First-principles data

Calculations on TbRbSe2 (R-3m) with B3LYP (remark: 4f levels left out) yield a calculated Eg (direct) of 3.98 eV.

In experiments on Fe7C3 (Pnma), a = 4.537, b = 6.892, c = 11.913 Å (diffraction, on the paper's own axes). Calculations on orthorhombic Fe7C3 (Pnma) with r2SCAN yield a lattice constant a of 4.502 Å, a b of 6.856 Å and a lattice parameter c of 11.815 Å.

Experimentally, GaN (P63mc) has a zone-centre LO phonon of 744 cm⁻¹ (wurtzite, A1 (E parallel to c)). With revPBE, we obtain for wurtzite gallium nitride (P6_3mc) an ω_max(Γ) with LO-TO splitting of 686 1/cm.

Calculations on MnWO4 (P2/c) with SCAN yield a polycrystalline shear modulus G of 56.1 GPa, an E_iso of 149 GPa, an isotropic Poisson's ratio of 0.326, a single-crystal elastic constant C11 of 210 GPa, a single-crystal elastic constant C12 of 97.0 GPa and a single-crystal elastic constant C13 of 112 GPa.

With PBE+D3, we obtain for CdCl2-type nickel chloride (remark: D3 may have made this false) a static dielectric constant ε0 of 6.9.

In experiments on ScAl2 (Fd-3m), the formation enthalpy is -141.6 kJ/mol, or -0.4892 eV/atom (reaction calorimetry). Calculations on C15 ScAl2 (Fd-3m) with BEEF-vdW, with its ensemble's spread yield a heat of formation of -0.49 eV/atom.

As measured, RhGd (Pm-3m) has a volume of 20.27 Å³/atom (diffraction). Calculations on B2 RhGd with PET-OMATPES (a learned potential that was trained on r2SCAN), at its own relaxed structure and not DFT's yield a volume per atom of 20.5 A^3/atom.

With vdW-DF-cx, we obtain for MgCr2O4 (Cmcm) (remark: in its own antiferromagnetic order) a net magnetization of 0.00 Bohr magnetons per atom.

As measured, HgYCsSe3 (Cmcm) has a = 4.223, b = 15.839, c = 10.997 Å (153 K, diffraction, on the paper's own axes). With MS2, we obtain for HgYCsSe3 (Cmcm) a lattice constant a of 4.252 Å, a b of 16.144 Å and a lattice parameter c of 11.036 Å.

Calculations on Cu2CeSi2 (I4/mmm) with r2SCANh yield a heat of formation of -0.67 eV/atom.

In experiments on CoS2 (Pa-3), the bulk modulus is 118.3 GPa (cattierite, single crystal, linear P-V fit to 3.6 GPa, static compression). Calculations on cobalt disulfide (CoS2) (Pa-3) with r2SCAN+rVV10 yield a compression modulus of 123 GPa.

As measured, Tm (P63/mmc) has a shear modulus of 30.5 GPa (hexagonal), a Young's modulus of 74 GPa (hcp, 300 K), a Poisson's ratio of 0.213 (298 K), a C11 of 92.5 GPa (ultrasonic velocities at room temperature) and a C12 of 33.5 GPa (ultrasonic velocities at room temperature). With PBE, we obtain for hcp thulium a polycrystalline shear modulus G of 30.7 GPa, an E_iso of 75.3 GPa, an isotropic Poisson's ratio of 0.224, a single-crystal elastic constant C11 of 87.0 GPa, a single-crystal elastic constant C12 of 27.4 GPa and a single-crystal elastic constant C13 of 22.4 GPa.

With r2SCAN0, we obtain for Ca2InNbO6 (P21/c) (remark: of the electrons alone, at long wavelengths) a refractive index (RI) of 1.98 and a n_max − n_min of 0.0198.

Calculations on lanthanum calcium oxyborate (Ca4LaO(BO3)3) (Cm) with r2SCAN+rVV10 yield an atomization energy per atom of 6.62 eV/atom.

As measured, CoPdO2 (R-3m) has a = 2.83, c = 17.73 Å (3R delafossite, 300 K). With vdW-DF2, we obtain for delafossite palladium cobaltate a lattice constant a of 2.940 Å and a lattice parameter c of 18.251 Å.

Calculations on SnSr2Se5 (P2_12_12) (based on the r²SCAN-rVV10 crystal structure) with HSE06 with spin-orbit coupling yield a calculated bandgap energy of 1.71 eV.

As measured, Al2Mg3Si3O12 (Ia-3d) has a shear modulus of 92 GPa (pyrope garnet), a Poisson's ratio of 0.28 (pyrope garnet), a C11 of 295 GPa (pyrope, garnet, single crystal, 298 K) and a C12 of 111.1 GPa (pyrope, garnet, single crystal, 298 K). With r2SCAN+rVV10, we obtain for Al2Mg3Si3O12 (Ia-3d) a polycrystalline shear modulus G of 96.2 GPa, an E_iso of 245 GPa, an isotropic Poisson's ratio of 0.272, a single-crystal elastic constant C11 of 308 GPa, a single-crystal elastic constant C12 of 114 GPa and a single-crystal elastic constant C13 of 114 GPa.

As measured, Er3Al5O12 (Ia-3d) has a volume of 10.78 Å³/atom (293 K, diffraction). With r2SCAN+D3, we obtain for Er3Al5O12 garnet a volume per atom of 10.5 A^3/atom.

In experiments on IrSi3 (P63mc), a = 4.35, c = 6.63 Å (hexagonal). With revPBE+D3, we obtain for iridium trisilicide (IrSi3) (P6_3mc) a lattice constant a of 4.709 Å and a lattice parameter c of 6.139 Å.

When LaSi (Pnma) is measured, a = 8.392, b = 3.999, c = 6.062 Å (X-ray diffraction, on the paper's own axes). Calculations on FeB-type lanthanum monosilicide with revTPSS yield a lattice constant a of 8.395 Å, a b of 3.986 Å and a lattice parameter c of 6.019 Å.

Calculations on skutterudite rhodium triantimonide with vdW-DF3-opt2 yield a single-crystal elastic constant C33 of 180 GPa, a single-crystal elastic constant C44 of 46.2 GPa and a single-crystal elastic constant C66 of 46.2 GPa.

Calculations on ferroelectric tin thiohypodiphosphate with rVV10 yield a heat of formation of -0.41 eV/atom.

Experiment gives Ta4Na2O11 (R-3c) a band gap of 4.3 eV (powder). With LDA, we obtain for natrotantite (Ta4Na2O11) a calculated bandgap energy of 3.57 eV.

Calculations on L12 Rh3Zr (Pm-3m) with revPBE yield a heat of formation of -0.69 eV/atom.